Simulation summary

orthorhombic ferric oxychloride (Pmmn, orthorhombic) by r²SCAN+D3 → isotropic shear modulus 26.2 GPa, isotropic Young's modulus 64.7 GPa, isotropic Poisson's ratio 0.236, elastic constant C11 151 GPa, elastic constant C12 55.4 GPa, elastic constant C13 13.3 GPa
cubic uranium trialuminide (Pm-3m, cubic) by DFT-PBEsol → energy of formation -0.06 eV/atom; vs experiment: formation enthalpy = -114.3 kJ/mol
tetragonal sodium tetrahydroborate (P42/nmc, tetragonal) by vdW-DF3-opt2 → isotropic shear modulus 12.1 GPa, isotropic Young's modulus 30.9 GPa, isotropic Poisson's ratio 0.271
cubic perovskite potassium trifluorozincate by hybrid DFT (HSE06) → elastic constant C33 131 GPa, elastic constant C44 35.9 GPa, elastic constant C66 35.9 GPa; vs experiment: C44 = 38.1 GPa
hexagonal cesium manganese tribromide (P63/mmc, hexagonal) by vdW-DF3-opt2 → spin moment of Mn 4.32 μB; vs experiment: ordered moment = 3.5 μB (CsNiCl3 type, for Mn, 4.5 K)
orthorhombic barium zinc oxysulfide (Cmcm, orthorhombic) by DFT-PBEsol → lattice constant a 3.908 Å, lattice constant b 12.770 Å, lattice constant c 6.049 Å; vs experiment: a = 3.962, b = 12.854, c = 6.117 Å (240 K, diffraction, on the paper's own axes)
B2 TiOs by rVV10 → volume 15.1 Å³/atom; vs experiment: volume = 14.47 Å³/atom (diffraction)
monoclinic Ag2MoI4O14 (C2/c, monoclinic) by DFT (r2SCAN) → volume 14.8 Å³/atom; vs experiment: volume = 14.80 Å³/atom (293 K, diffraction)
hexagonal pentatitanium trisilicide by vdW-DF3-opt2 → net moment 0.00 μB/atom
sphene (calcium titanosilicate) (C2/c, monoclinic) by BEEF-vdW → lattice constant a 6.665 Å, lattice constant b 8.785 Å, lattice constant c 7.121 Å, cell angle β 114.02 degrees
orthorhombic CsHoZnTe3 (Cmcm, orthorhombic) by DFT (LDA) → volume 33.0 Å³/atom; vs experiment: volume = 35.31 Å³/atom (153 K, diffraction)
bismuthinite (Bi2S3) (Pnma) by AM05 → lattice constant a 11.449 Å, lattice constant b 3.968 Å, lattice constant c 11.017 Å; vs experiment: a = 11.269, b = 3.972, c = 11.129 Å (diffraction, on the paper's own axes)
rhombohedral K3B6O10Br (R3m, rhombohedral) by PBE0 → calculated least direct gap 7.39 eV
η-AuSn4 (Ccce, orthorhombic) by PBE0 → volume 25.4 Å³/atom; vs experiment: AuSn4 (Aea2): volume = 24.84 Å³/atom (diffraction)
monoclinic Pb2NbO2(SeO3)2Cl (P21, monoclinic), on the r2SCAN structure by LC-ωPBE → calculated band gap 8.75 eV; vs experiment: Pb2NbO2(SeO3)2Cl (monoclinic): band gap = 3.67 eV
β-ruthenium tetraphosphide (P-1, triclinic), on the r2SCAN structure by hybrid DFT (HSE06) → calculated band gap 1.93 eV; vs experiment: band gap = 0.64 eV (h, triclinic, powder, 400 to 550 K, thermal gap, twice the resistivity activation energy, resistivity vs temperature)
orthorhombic dipotassium peroxide (Cmce, orthorhombic), on the r2SCAN structure by diffusion Monte Carlo → cohesive energy 2.96 eV per atom
cubic Pd2ZrGa (Fm-3m, cubic) by r²SCAN-L → lattice constant a 6.444 Å; vs experiment: a = 6.375 Å (polycrystal, powder XRD)
triclinic Tl4Nb2S11 (P-1, triclinic) by OFR2 → lattice constant a 7.800 Å, lattice constant b 8.861 Å, lattice constant c 13.173 Å, cell angle α 72.54 degrees, cell angle β 89.06 degrees, cell angle γ 85.66 degrees
matlockite-type strontium fluoride chloride by HSE06+D3 → isotropic shear modulus 29.0 GPa, isotropic Young's modulus 74.3 GPa, isotropic Poisson's ratio 0.281, elastic constant C11 96.3 GPa, elastic constant C12 30.3 GPa, elastic constant C13 43.0 GPa; vs experiment: C11 = 93.8 GPa (ultrasonic and Brillouin scattering), C12 = 29.6 GPa (ultrasonic and Brillouin scattering)
rhombohedral manganese selenophosphate (R-3, rhombohedral), on the r2SCAN+rVV10 structure by r²SCAN with its own U and V → spin moment of Mn 4.59 μB; vs experiment: ordered moment = 3.6 μB (for Mn, 1.5 K, neutron powder diffraction)
tetragonal CeRu2Si2 (I4/mmm, tetragonal) by DFT-PBEsol → spin moment of Ce 0.26 μB
cubic elemental sodium (Im-3m, cubic) by DFT-PBE → longitudinal speed of sound 3.34 km/s, transverse speed of sound 1.64 km/s, Debye temperature 152 K; vs experiment: longitudinal speed of sound = 3310 m/s (bcc), transverse speed of sound = 1620 m/s, Debye temperature = 159 K (representative value)
Cs2CuCl4 (Pnma) by HSE06+D3 → bulk modulus 15 GPa; vs experiment: bulk modulus = 15 GPa